Calculated properties

zinc-blende GaAs [F-43m, cubic], uniaxial strain ε = +0.8% along [110] / bond-order (force field) / volume 22.8 Å³/atom; vs expt.: unstrained GaAs (F-43m): volume = 22.59 Å³/atom (diffraction)